DFT (r2SCAN) run on rhombohedral AlCr2LuO6 (R3), lattice fixed to that of ScCr2AlO6 finished: Voigt–Reuss–Hill shear modulus = 108.7 GPa, aggregate Young's modulus Y (VRH) = 285.2 GPa, C11 = 408.8 GPa, C12 = 212.7 GPa, C13 = 176.6 GPa, C33 = 338.5 GPa
rev-vdW-DF2 run on monoclinic ZrHf3S8 (P2/m) finished: atomic volume = 23 Å3/atom
PET-OMat-S+D3(BJ) (machine-learned potential) run on orthorhombic Sr3SiO (Imma), +0.5% isotropic strain within the (100) plane finished: elastic strain energy = 0.503 meV atom⁻¹, mean in-plane normal stress in the tension-positive convention = 0.597 GPa
SCAN run on trigonal MnBa2O3 (P-3m1), under 4 GPa finished: largest on-site spin moment = 4.529 Bohr magnetons
PBEsol+D3(BJ) run on InSe, 2D form, ε = +1.6% along the shortest lattice translation, zero transverse strain finished: IP = 6.0 eV
DFT (PBEsol) run on α-Ti, +1% isotropic strain within the (11-20) plane finished: density of electronic states g(E) within roughly 0.2 eV on either side of the Fermi level = 1.160 states/eV per atom, avg. Fermi velocity vF = 2.525 10⁵ m/s, elastic strain energy = 1.616 meV atom⁻¹, mean in-plane normal stress in the tension-positive convention = 1.897 GPa
DFT (r2SCAN) run on monoclinic Sn2Cu3Pd4 (C2/m), +1% isotropic strain within the (100) plane finished: atomic volume = 15 Å3/atom
SevenNet-l3i5 (machine-learned potential) run on monoclinic AlGa4BP4Sb2 (Cm) finished: atomic volume = 21 Å3/atom
DFT (PBEsol) run on SrAu2Se2 (C2/c) finished: transverse elastic wave velocity in the polycrystal = 1.119 km/s, θD from the mean sound velocity = 129.3 K
DFT (LDA) run on triclinic C24H12B2N4S4 (P-1), under 2 GPa finished: atomic volume = 10 Å3/atom; vs measured: C24H12B2N4S4 (P-1) at ambient pressure: volume 12.53 Å³/atom (173 K, diffraction)
r²SCAN-L run on tetragonal Cu2Ni5Mn (I4/mmm) finished: total magnetic moment per atom = 0.8 μB/atom
DFT (PBEsol) run on tetragonal La5BaO8 (I-4) (remark: doubtful: the cell is unstable against strain in DFT) finished: C11 = 129.8 GPa, C12 = 100.9 GPa, C13 = 89.46 GPa, C33 = 200.5 GPa, C44 = 30.45 GPa
vdW-DF-cx run on monoclinic Ga5P3As2 (C2) finished: theoretical minimum vertical band gap = 1.371 eV; vs measured: GaP0.6As0.4 (alloy, F-43m): smallest direct gap 2.16 eV (polycrystal, 1e+17 carriers per cm³, 300 K, electroreflectance)
DFT (PBEsol) run on Cs2H2Te (C2/c) (remark: doubtful) finished: hole eff. mass (directional harmonic avg.) = 1.793 m0
HSEsol run on Ta2TiNb12 (I4/m) finished: density of electronic states g(E) within roughly 0.4 eV on either side of the Fermi level = 1.185 states/eV per atom
hybrid DFT (HSE06) run on tetragonal CoIr2Nb (P4/mmm) finished: density of electronic states g(E) within roughly 0.2 eV on either side of the Fermi level = 0.261 states/eV per atom, avg. Fermi velocity vF = 7.249 10⁵ m/s
PET-MAD-S 1.6 (machine-learned potential) run on monoclinic ScBi2S4Cl (C2/m), under 1.5 GPa finished: atomic volume = 23 Å3/atom
MS-B86bl run on rhombohedral Ni2Co2RuSi10 (R3m), under 3 GPa finished: atomic volume = 13 Å3/atom
DFT (r2SCAN) run on tetragonal GaZn3Cu4Ba2 (P-4m2) finished: theoretical density = 6.479 g/cc, mean nearest-neighbor separation = 2.692 Å, lattice parameter a = 4.496 Å, c lattice constant = 10.07 Å, mean radius of the first coordination shell around the copper site = 2.552 Å
DFT (LDA) run on L12 SnPd3, (111) plane strained biaxially by +3%, remaining dimensions unchanged finished: elastic strain energy = 34.46 meV atom⁻¹, mean in-plane normal stress in the tension-positive convention = 11.02 GPa
PET-OMat-S (machine-learned potential) run on Mg3CdHf4Au6 (Pm) finished: frequency of the lowest Γ-point optical mode (negative values denote imaginary frequencies) = 41.49 1/cm
DFT (PBEsol) run on rhombohedral AgPd2IrO6 (R3), lattice fixed to that of IrNi2AgO6 finished: density of electronic states g(E) within roughly 0.2 eV on either side of the Fermi level = 0.539 states/eV per atom
DFT (r2SCAN) run on rhombohedral Ni3RuGeSi3 (R3) finished: theoretical band-gap energy = 0.0 eV
r²SCAN-L run on cubic CuCoRhTi (F-43m) finished: density of electronic states g(E) within roughly 0.2 eV on either side of the Fermi level = 0.947 states/eV per atom, avg. Fermi velocity vF = 2.189 10⁵ m/s, spin polarisation near the Fermi level = -66.76 %, largest on-site spin moment = 0.901 Bohr magnetons